First-principles data

crystal; space group; system; functional; remark; result; experiment
cubic SrCaAlNbO₆; No. 216; -; vdW-DF-cx; -; volume 11.6 Å3/atom; -
Ta2Co; I4/mcm; -; HSE03; -; volume 15.3 Å3/atom; volume = 15.49 Å³/atom (diffraction)
orthorhombic Bi₄Se₃O₄; No. 38; -; HSE; -; calculated band gap 1.24 eV; -
rhombohedral Na₂BaSnBr₆; No. 146; -; GGA-PBEsol; without LO-TO splitting; highest Γ-point phonon frequency 157 1/cm; -
GeSi3C3Sn; Amm2; -; GGA-PBEsol; -; formation energy 0.25 eV atom⁻¹; -
trigonal Y₄Sb₂S₃; No. 164; -; HSE06+D3(BJ); -; bulk modulus K 48 GPa; -
orthorhombic Fe₃GaGe₂; No. 65; -; LDA; -; "average DOS within approximately ±0.4 eV of the Fermi level 0.711 states/eV per atom; spin polarisation near the Fermi level -52.92 %; largest atomic spin magnetic moment 1.524 μ_B"; -
orthorhombic BaCaIrAgN; No. 74; -0.5% (001) biaxial strain; GGA-PBEsol; -; "average DOS within approximately ±0.2 eV of the Fermi level 0.410 states/eV per atom; ΔE vs. the undeformed cell 0.695 meV atom⁻¹; half-trace of the in-plane stress tensor (compression negative) -1.053 GPa"; -
chalcopyrite AgAlS₂; -; +1.2% (001) biaxial strain; PET-OMAD-S (machine-learned potential); -; "ΔE vs. the undeformed cell 1.146 meV atom⁻¹; half-trace of the in-plane stress tensor (compression negative) 0.675 GPa"; -
orthorhombic Zn₃TeO₂; No. 36; -; GGA-PBEsol; -; formation energy -0.99 eV atom⁻¹; -
monoclinic Sc₅AlN₆; No. 10; -; MACE-MPA-0 (machine-learned potential); -; formation energy -1.79 eV atom⁻¹; -
monoclinic Hf₂TiS₄Se₂; No. 8; -; r²SCAN+D3(BJ); -; mean distance between the titanium site and the 6 closest atoms 2.490 Å; -